Calculated properties

r2SCAN+rVV10 run on Cu₃VZr₂ (P4/mmm) finished: V/N = 15 A^3/atom
DFT (PBEsol) run on SrBa₂I₆ (P6̄2m), +1.6% uniaxial strain along [11-20] finished: V/N = 39 A^3/atom
r2SCAN meta-GGA run on CoIrCaSi₂ (C2) finished: V/N = 16 A^3/atom
HSE06 hybrid DFT run on KMgBiI6 (P312), +1% biaxial strain in the (0001) plane finished: V/N = 46 A^3/atom
HSE06 hybrid DFT run on Al₂Ru (Fddd), +3.6% uniaxial strain along [010] finished: V/N = 14 A^3/atom
DFT-LDA run on AuK₂Rb₂Br₂Cl (P2/m), +3.6% biaxial strain in the (001) plane finished: V/N = 34 A^3/atom
MACE-MPA-0 (machine-learned potential) run on rock-salt NbC (Fm3̄m) finished: V/N = 11 A^3/atom; vs experiment: volume = 11.16 Å³/atom (diffraction)
HSE06 hybrid DFT run on Zr₄TiHfSi₄ (P4/m), +1% biaxial strain in the (001) plane finished: V/N = 18 A^3/atom